{"compound": "B2 CsBr", "method": "optB88-vdW", "volume [Å³/atom]": 39.2}
{"compound": "Ru2VSi", "space_group": "Fm-3m", "method": "AM05", "spin moment of V [μB]": 0.68}
{"compound": "double perovskite Ba2EuSbO6", "method": "B3LYP", "electronic permittivity": 3.88}
{"compound": "α-LiZnPO4", "method": "PBE0", "volume [Å³/atom]": 12.1, "observed": "volume 12.02 Å³/atom (diffraction)"}
{"compound": "spinel ZnCo2O4", "method": "DFT-PBEsol", "remark": "without LO-TO splitting", "top optical phonon [cm-1]": 698, "observed": "ZnCo2O4 (Fd-3m): highest zone-centre phonon 717.8 cm⁻¹ (film, resonance Raman)"}
{"compound": "β-PbF2", "method": "PET-MAD, harmonic, on a structure that the potential relaxed and DFT didn't", "remark": "without LO-TO splitting", "top optical phonon [cm-1]": 253, "observed": "highest zone-centre phonon 257 cm⁻¹ (300 K, Raman scattering)"}
{"compound": "Ni", "space_group": "Fm-3m", "method": "vdW-DF2", "volume [Å³/atom]": 11.8, "observed": "volume 10.94 Å³/atom (293 K, diffraction)"}
{"compound": "chalcopyrite LiGaTe2", "space_group": "I-42d", "system": "on the r2SCAN+rVV10 structure", "method": "LC-ωPBE", "computed band gap [eV]": 6.82, "observed": "band gap 2.31 eV (chalcopyrite)"}
{"compound": "NaV2O4", "space_group": "C2/c", "method": "optB88-vdW", "net moment [μB/atom]": 0.00}
{"compound": "yttrium gallium garnet (Y3Ga5O12)", "system": "at the r2SCAN geometry", "method": "mBJ", "computed least direct gap [eV]": 5.76, "observed": "optical gap 5.5 eV (295 K, absorption onset)"}
{"compound": "L21 Ru2MnGa", "method": "r2SCAN+D4", "remark": "in its own antiferromagnetic order", "net moment [μB/atom]": 0.00}
{"compound": "Ce1 Ru2 Si2", "space_group": "I4/mmm", "method": "DFT-r2SCAN", "energy of formation [eV/atom]": -0.94}
{"compound": "Cs5 P5 Se12", "space_group": "P-4", "method": "LAK", "computed band gap [eV]": 1.88, "observed": "optical gap 2.17 eV (approximate, absorption edge)"}
{"compound": "antifluorite Be2B", "space_group": "Fm-3m", "method": "revPBE", "volume [Å³/atom]": 8.1, "observed": "volume 8.49 Å³/atom (diffraction)"}
{"compound": "half-Heusler TiNiSb", "method": "DFT-PBE", "energy of formation [eV/atom]": -0.49}
{"compound": "alpha-AlH3", "method": "r2SCAN+rVV10", "energy of formation [eV/atom]": -0.08, "observed": "formation enthalpy -0.02565 eV/atom (powder, DSC)"}
{"compound": "F3 Sb1", "space_group": "Ama2", "method": "DFT-PBEsol", "volume [Å³/atom]": 16.3, "observed": "volume 16.76 Å³/atom (diffraction)"}
{"compound": "LaSbS2Br2", "space_group": "P21/c", "system": "on the r2SCAN+rVV10 structure", "method": "r2SCAN+rVV10 with independent particles and HSE06's gap, where absorption reaches 1 per μm", "computed optical gap [eV]": 3.09}
{"compound": "α-Zr", "space_group": "P63/mmc", "method": "r2SCAN0", "lattice constant a [Å]": 3.259, "lattice constant c [Å]": 5.150, "observed": "a = 3.23, c = 5.13 Å (hexagonal)"}
{"compound": "Ge1 Mn1 Ru2", "space_group": "Fm-3m", "method": "r2SCAN+D4", "volume [Å³/atom]": 13.2}
{"compound": "Cl4 Ti1", "space_group": "P2_1/c", "method": "DFT-r2SCAN", "energy of formation [eV/atom]": -1.84}
{"compound": "orthorhombic Ba2SiO4", "space_group": "Pnma", "method": "rev-vdW-DF2", "energy of formation [eV/atom]": -3.17, "observed": "formation enthalpy -549.03 kcal/mol (298 K)"}
{"compound": "D022 VAl3", "method": "B3LYP", "net moment [μB/atom]": 0.00}
{"compound": "L21 Ni2TaAl", "method": "r2SCAN+rVV10", "energy of formation [eV/atom]": -0.47}
{"compound": "Cs1 O8 Te3 Y1", "space_group": "R-3", "system": "at the r2SCAN geometry", "method": "an optimally tuned hybrid with spin-orbit coupling", "computed band gap [eV]": 5.44}
{"compound": "cubic BaZrO3", "space_group": "Pm-3m", "method": "r2SCAN+D4", "energy of formation [eV/atom]": -3.65, "observed": "formation enthalpy -423.2 kcal/mol (298 K)"}
{"compound": "cubic Cs2KMnF6", "method": "DFT-PBEsol", "volume [Å³/atom]": 18.2}
{"compound": "tetragonal CsPb2Br5", "method": "rev-vdW-DF2", "volume [Å³/atom]": 33.7}
{"compound": "NaCl-type SrSe", "system": "using r2SCAN+D4 cell and atomic positions", "method": "DFT-r2SCAN", "electronic permittivity": 4.70, "observed": "electronic permittivity 4.24"}
{"compound": "Bi4 O12 Si3", "space_group": "I-43d", "method": "HSE06+D3", "elastic constant C33 [GPa]": 158, "elastic constant C44 [GPa]": 56.3, "elastic constant C66 [GPa]": 56.3}
{"compound": "alamosite (PbSiO3)", "method": "PET-OMat (a learned potential that was trained on PBE), at its own relaxed structure and not DFT's", "energy of formation [eV/atom]": -2.18, "observed": "formation enthalpy -273.83 kcal/mol, or -2.3749 eV/atom (alamosite)"}
{"compound": "olivine-type Tm2ZnS4", "method": "revPBE+D3", "lattice constant a [Å]": 13.154, "lattice constant b [Å]": 7.675, "lattice constant c [Å]": 6.228, "observed": "a = 13.308, b = 7.769, c = 6.285 Å (diffraction, on the paper's own axes)"}